DFT results

When Bi4MnFe3O12 (space group P1) is calculated with HSE06, the calculated VBM–CBM gap is 2.6 eV.

When B3 BeTe (start: r²SCAN) is calculated with GW (G0W0@r2SCAN), the calculated VBM–CBM gap is 3.2 eV. When BeTe (F-43m) is measured, the band gap is 2.8 eV (indirect).

We ran HSE06 on antiperovskite Sr$_3$BiN and found that its calculated VBM–CBM gap is 0.9 eV. When it is measured, the band gap is 0.89 eV (powder, diffuse reflectance).

We ran HSE06 on triclinic Ag2HgSnTe2Se2 (space group P1) and found that its calculated VBM–CBM gap is 0.5 eV.

We ran HSE06 on CaPrAlO$_4$ (space group Cmcm, no. 63) (remark: 4f levels left out) and found that its calculated VBM–CBM gap is 4.7 eV.

We ran HSE06 on MgGa2SiN4 (space group I-42m) and found that its calculated VBM–CBM gap is 4.2 eV.

We ran r2SCAN on Sc$_4$GeN$_3$ (space group P6$_3$/mmc, no. 194) and found that its calculated VBM–CBM gap is 0.0 eV.

When Sr4Al6WO16 (space group I-43m) is calculated with HSE06, the calculated VBM–CBM gap is 5.2 eV.

When ordered CaSe$_{0.5}$S$_{0.5}$ (space group R-3m, no. 166) is calculated with HSE06, the calculated VBM–CBM gap is 3.0 eV.

We ran r2SCANh on CaGeN$_2$ (space group P2$_1$2$_1$2$_1$, no. 19) and found that its calculated VBM–CBM gap is 4.2 eV.

When Ga$_3$O$_3$N (space group R-3m, no. 166) is calculated with HSE06, the calculated VBM–CBM gap is 3.4 eV.

We ran HSE06 on Al$_{16}$BAs$_{15}$S$_{48}$ (space group Cm, no. 8) and found that its calculated VBM–CBM gap is 1.9 eV.

We ran HSE06 on Sr$_3$SeO$_6$ (space group R-3, no. 148) and found that its calculated VBM–CBM gap is 4.8 eV.

We ran HSE06 on Sr3Ga2O6 (space group R-3) and found that its calculated VBM–CBM gap is 4.4 eV.

We ran DD-r2SCANH with spin-orbit coupling on cubic PbHfO3 (space group Pm-3m) and found that its calculated VBM–CBM gap is 3.6 eV. Measurements on PbHfO3 (perovskite, Pbam) find a band gap of 3.4 eV (optical measurement).

We ran HSE06 on cubic Ag$_3$PO$_4$ and found that its calculated VBM–CBM gap is 1.8 eV.

When GeNbTe$_6$ (space group Pm, no. 6) is calculated with r2SCAN+D4, the calculated VBM–CBM gap is 0.0 eV.

When LiCu$_7$Sb$_8$F$_{48}$ (space group Fm-3m, no. 225) is calculated with HSE06, the calculated VBM–CBM gap is 0.6 eV.

We ran r2SCANh on Sr$_{24}$W$_7$PO$_{48}$ (space group P-1, no. 2) and found that its calculated VBM–CBM gap is 1.0 eV.

We ran DD-r2SCANH with spin-orbit coupling on AgZn$_2$InS$_4$ (space group I-42m, no. 121) and found that its calculated VBM–CBM gap is 2.6 eV. When Ag0.5In0.5ZnS2 (alloy) is measured, the optical gap is 1.95 eV (solid solution of ZnS and AgInS2).

When CsLaCdSe3 (space group Cmcm) is calculated with G0W0 with spin-orbit coupling, the calculated VBM–CBM gap is 3.4 eV.

We ran an optimally tuned hybrid with spin-orbit coupling on Rb3AlO3 (space group C2/m) and found that its calculated VBM–CBM gap is 5.8 eV.

We ran r2SCAN on Cu2ZnGeSe2S2 (space group C2) and found that its calculated VBM–CBM gap is 0.4 eV. As measured, Cu2ZnGeSe2S2 (alloy, I-4) has a band gap of 1.69 eV (film, external quantum efficiency edge).

When Pr$_2$GaTe (space group Cmcm, no. 63) is calculated with HSE06 (remark: 4f levels left out), the calculated VBM–CBM gap is 0.0 eV.

We ran r2SCAN on Rb$_8$Li$_8$Mg$_7$VO$_{16}$ (space group P1, no. 1) and found that its calculated VBM–CBM gap is 0.8 eV.

When LiBiBr$_4$ (space group P2/c, no. 13) is calculated with HSE06, the calculated VBM–CBM gap is 3.5 eV.

When Sc2PCl2 (space group P-3m1) is calculated with r2SCAN, the calculated VBM–CBM gap is 0.0 eV.

We ran DD-r2SCANH with spin-orbit coupling on wurtzite CdTe (space group P63mc) and found that its calculated VBM–CBM gap is 1.6 eV. Experimentally, CdTe (P63mc) has a band gap of 1.47 eV (film, UV-Vis absorption).

We ran r2SCAN on Mg2Zr3TiC2 (space group R3m) and found that its calculated VBM–CBM gap is 0.0 eV.

When AcGaO$_3$ (space group Pm-3m, no. 221) is calculated with r2SCAN, the calculated VBM–CBM gap is 3.8 eV.

We ran HSE06 on LiSbO2 (space group C2/c) and found that its calculated VBM–CBM gap is 2.9 eV.

When Ba8Bi15SbO48 (space group P312) is calculated with HSE06, the calculated VBM–CBM gap is 2.8 eV.